First-principles data

Task: estimate the DFT (PBEsol) result for CuCrO2 (space group #12).
Answer: lattice constant a 4.922 Å, lattice constant b 2.955 Å and lattice constant c 5.960 Å

Q: What does DFT (PBEsol) give for Li3Bi (space group #194)?
A: The lattice constant a is 4.743 Å and the lattice constant c is 8.427 Å.

Q: What does DFT (PBEsol) give for Li4SrSe2I2 (space group #123)?
A: The lattice constant a is 4.701 Å and the lattice constant c is 11.27 Å.

Q: What does DFT (PBEsol) give for a Pd substitutional on Ni (next to 10 Al and 2 Ni) in Ni3Al4 (space group #12) (16.7% Pd substitution)?
A: The lattice constant a is 8.668 Å, the lattice constant b is 3.336 Å, the lattice constant c is 6.167 Å, the mean distance from the doped site to its 12 nearest neighbours is 2.689 Å and the change in volume per atom is 2.845 %.

Q: What does DFT (r2SCAN) give for K2BiNbO6 (space group #225)?
A: The lattice constant a is 8.159 Å, the density is 5.822 g/cm³, the mean distance to the nearest neighbour is 2.174 Å and the mean distance from K to its 12 nearest neighbours is 2.885 Å.

Q: What does DFT (PBEsol) give for Sr2HfSnO6 (space group #83)?
A: The lattice constant a is 5.691 Å, the lattice constant c is 4.132 Å, the density is 7.052 g/cm³, the mean distance to the nearest neighbour is 2.168 Å and the mean distance from Hf to its 6 nearest neighbours is 2.057 Å.

Q: What does DFT (PBE) give for HfTa2NbC3 (space group R3m)?
A: The lattice constant a is 3.181 Å and the lattice constant c is 30.79 Å.

Task: estimate the DFT (r2SCAN) result for a C substitutional on N (site 1 of 8) in InGaAl2N4 (space group #8) (1-in-16 replacement).
Answer: lattice constant a 11.90 Å, lattice constant b 3.244 Å, lattice constant c 11.30 Å, mean distance from the doped site to its 4 nearest neighbours 2.014 Å and change in volume per atom 0.968 %

Task: estimate the DFT (PBEsol) result for Pb3STe2 (space group #139).
Answer: lattice constant a 4.451 Å, lattice constant c 18.76 Å, density 8.123 g/cm³, mean distance to the nearest neighbour 3.036 Å and shortest distance between two atoms 2.917 Å

Task: estimate the DFT (PBEsol) result for PaS2 (space group #225).
Answer: lattice constant a 6.403 Å, density 7.468 g/cm³, mean distance to the nearest neighbour 2.773 Å and mean distance from S to its 4 nearest neighbours 2.773 Å

Q: What does DFT (PBEsol) give for antiperovskite Ca3NBi (space group #221)?
A: The lattice constant a is 4.853 Å, the density is 4.988 g/cm³, the mean distance to the nearest neighbour is 2.627 Å and the mean distance from Bi to its 12 nearest neighbours is 3.431 Å.
In experiments on Ca3NBi (Pm-3m), a = 4.888 Å (cubic Pm3m anti-perovskite, 305 K).

Task: estimate the DFT (PBE) result for NaCuO2 (space group #12).
Answer: lattice constant a 6.652 Å, lattice constant b 2.780 Å, lattice constant c 6.128 Å, density 4.027 g/cm³, mean distance to the nearest neighbour 1.996 Å and β of the conventional cell 120.4 °
In experiments on NaCuO2 (C2/m), a = 6.351, b = 2.747, c = 6.103 Å (powder, time-of-flight neutron diffraction, on the paper's own axes).

Task: estimate the rVV10 result for B substituting for C in C (space group Fmmm) (1 in 48).
Answer: lattice constant a 2.479 Å, lattice constant b 4.291 Å, mean distance from the doped site to its 3 nearest neighbours 1.489 Å and change in volume per atom 1.071 %

Q: What does DFT (PBEsol) give for Te2GeO6 (space group #14)?
A: The lattice constant a is 5.246 Å, the lattice constant b is 6.888 Å, the lattice constant c is 8.932 Å and the β of the conventional cell is 124.4 °.

Task: estimate the DFT (LDA) result for Ta2NbC3 (space group #164).
Answer: lattice constant a 3.118 Å, lattice constant c 7.644 Å, density 12.66 g/cm³, mean distance to the nearest neighbour 2.199 Å and shortest distance between two atoms 2.193 Å

Task: estimate the DFT (LDA) result for ZrOS (space group #198).
Answer: lattice constant a 5.637 Å, density 5.164 g/cm³, mean distance to the nearest neighbour 2.228 Å and shortest distance between two atoms 2.058 Å
In the lab, it shows a = 5.701 Å (single crystal, 295 K, single-crystal X-ray diffraction) and a density of 4.87 g/cm³ (cubic).